Simulation summary

* HSnPO3 [Cc], sheet, 1 layer: r2SCAN+rVV10 formation enthalpy -1.65 eV per atom
* Sn2Si3C4Ge [P3m1]: GGA-PBE min. optical phonon freq. at Γ (imag. as negative) 69.00 cm⁻¹
* Sn2CuAu [P-3m1]: PET-MAD-S 1.6 (machine-learned potential) V/N 20.7 Å^3/atom
* TiMo2RuN2 [Imm2], (100) surface, 8.3 Å film: GGA-PBE workfunction 4.02 eV
* MgZnSe2 [P3m1], (11-20) surface, 8.3 Å film: PBEsol+D3(BJ) computed energy band gap 2.29 eV
* TiZrLi4O6 [C2], Mg at the Li position (Mg_Li) (site 4 of 4), 8.33% Mg: GGA-PBEsol unit cell dimension a 5.175 Å, b-axis length 8.901 Å, unit cell dimension c 5.154 Å, average nearest-neighbor distance at the 6-coordinate dopant site 2.107 Å, lattice volume change on a per-atom basis 0.418 %
* ZnCd2S3 [Imm2], neutral vacant Cd site (Va_Cd), 30-atom cell: vdW-DF-cx (remark: doubtful: the moment doesn't fit the electron count, so bands are partly filled on this k-mesh) total spin magnetic moment of the cell 1.186 μB, maximum local spin moment 0.254 μB
* Ga4In2N3As3 [Cm], S at the As position (S_As) (4-fold site), 16.7% S: optB88-vdW computed energy gap between occupied and unoccupied states 0.000 eV
* NiAs2O6 [P-31m]: GGA-PBE V/N 10.1 Å^3/atom
* Heusler Co2FeGe [Fm-3m], neutral Co on the Ge site (Co_Ge), 32-atom cell, from the pure elements: PET-OMat-S (machine-learned potential) defect formation energy 0.69 eV
* magnesium metal [Cmcm]: EAM (force field) V/N 23.1 Å^3/atom; vs experiment: Mg (P63/mmc): volume = 23.79 Å³/atom (diffraction)
* bcc thallium metal(111) surface, 12.6 Å film: GGA-PBE (remark: doubtful) density of states N(E) averaged over approximately EF ± 0.2 eV 0.498 states/eV per atom